First-principles data

With PBE, we obtain for Y4FeGa12 intermetallic in Im-3m, no. 229 a formation energy of -0.5 eV per atom. With HSE06, we obtain for NaOH in Pbcm, no. 57 a bulk modulus in HSE06 of 39 GPa, a shear modulus in HSE06 of 23 GPa and a Young's modulus in HSE06 of 58 GPa. With r²SCAN+U+rVV10, we obtain for VIBr2 in P-1, no. 2 a largest atomic moment of 1.84 μB, a magnetisation of 0.00 T and a lead of parallel spins over the best other order of -24.5 meV per magnetic atom. Calculations on lithium copper gold oxide (Li2CuAuO4) in P-1, no. 2 with r²SCAN yield a volume of 11 Å³ per atom. With r²SCANh, we obtain for rubidium nickel cobalt chloride (Rb2NiCoCl6) in P4/mmm, no. 123 a band gap by r2SCANh of 3.10 eV and an excess of the least direct gap over the band gap by r2SCANh of 0.00 eV. Calculations on CaCdB2O5 in Pc, no. 7 with r²SCAN yield a formation energy of -2.6 eV per atom. With HSE06, we obtain for K2OsO2Cl4 in I4/mmm, no. 139 a theoretical band gap of 3.3 eV. With HSE06, we obtain for lithium zirconium titanium nitride (Li4ZrTiN4) in Pmm2, no. 25 a magnetic moment of 0.0 μB per atom. Calculations on potassium tantalum oxide (KTaO3) in Pm-3m, no. 221 with derived from G0W0 with the Bethe-Salpeter equation (from r²SCAN) yield a theoretical mismatch between the optical gap and 3.9 eV of 0.24 eV. With r²SCAN+rVV10, we obtain for NaMnP in Pnma a magnetic moment of 0.0 μB per atom. With rev-vdW-DF2, we obtain for CaBi2Se4 in R-3m a volume of 28 Å³ per atom. Calculations on LiMnH2F6 in P-1 with r²SCAN+rVV10 yield a density of 3.17 g/cm³ and a cohesive energy of 3.97 eV/atom. With r²SCAN, we obtain for BeCN2 in Pbcm, no. 57 a density of 2.19 g/cm³ and a cohesive energy of 5.84 eV/atom. With r²SCAN, we obtain for europium vanadium oxide (Eu2VO4) in I4/mmm, no. 139 a magnetic moment of 2.1 μB per atom. Calculations on lutetium rhodium iridium boride (LuRh3IrB4) in P21/m, no. 11 with r²SCAN yield a magnetic moment of 0.0 μB per atom. With r²SCAN, we obtain for BiTeI in P3m1, no. 156 an electronic permittivity by r2SCAN of 10.14. Experiment gives it an electronic permittivity of 19 (in the basal plane). With r²SCAN, we obtain for Eu3(BO3)2 in R-3m, no. 166 a volume of 14 Å³ per atom. Experimentally, Eu3(BO3)2 (R-3c) has a volume of 13.54 Å³/atom (diffraction). Calculations on iron nickel silicide (Fe2Ni3Si) in R-3m, no. 166 with r²SCAN yield a formation energy of -0.2 eV per atom. Calculations on Cs2CuPdF6 in I4/mmm with r²SCAN+rVV10 yield a formation energy of -2.3 eV per atom. Calculations on cesium scandium selenide (CsScSe2) in R-3m, no. 166 with r²SCAN+rVV10 yield a density of 4.85 g/cm³, an energy above competing phases of -28 meV/atom and a cohesive energy of 4.46 eV/atom. With r²SCAN+U, we obtain for ThV2F8 in P422 a formation energy of -3.4 eV per atom. Calculations on indium chloride (InCl) in P4/nmm, no. 129 with r²SCAN+rVV10 yield an exfoliation energy of 22.7 meV/Å². Calculations on scandium aluminum carbide (ScAlC) in P4/nmm, no. 129 with r²SCAN yield a theoretical band gap of 0.0 eV. With r²SCAN, we obtain for lithium nickel germanide (Li2Ni3Ge) in R-3m, no. 166 a magnetic moment of 0.0 μB per atom. Calculations on Bi2OSe2 in P4/nmm, no. 129 with vdW-DF-cx yield a magnetic moment of 0.0 μB per atom. With HSE06, we obtain for Zr5S9F2 in Cm, no. 8 a theoretical band gap of 1.6 eV. Calculations on lutetium cobalt boride (LuCo4B4) in P42212, no. 94 with r²SCAN (remark: the magnetic order is undecided) yield a largest atomic moment of 0.39 μB, a magnetisation of 0.00 T, a size of the spin polarisation at Fermi level of 0.0 % and a lead of parallel spins over the best other order of -3 meV per magnetic atom. With r²SCAN, we obtain for hafnium manganese cobalt hydride (HfMnCo2H) in P42/mmc, no. 131 a magnetic moment of 1.2 μB per atom. With an optimally tuned hybrid (PBE-based), we obtain for sodium calcium phosphide (NaCaP) in F-43m, no. 216 a theoretical excess of the least direct gap over the band gap, by the optimally tuned hybrid of 0.20 eV, a tuned share of exact exchange at short range of 33.6 % and a spread of the Wannier function that it's tuned on of 2.87 Å². Calculations on Na6(C2)(CN2)2 in C2/m, no. 12 with HSE06 yield a theoretical band gap of 5.3 eV. With r²SCAN+U fit to orders, we obtain for magnesium cobalt iron oxide (MgCoFe4O8) in F-43m, no. 216 (transition: Curie) a mean-field Curie temperature by the fit to orders of 268 K, a Curie-Weiss temperature by the fit to orders of -147 K, a magnon bandwidth by the fit to orders of 88 meV and a spin-wave stiffness by the fit to orders of 31 meV Å². Calculations on sodium nickel oxide (NaNi2O3) in P2/m, no. 10 with r²SCAN+U yield a density of 5.51 g/cm³, an energy above competing phases of 124 meV/atom and a states at Fermi level of 0.39 per eV per atom.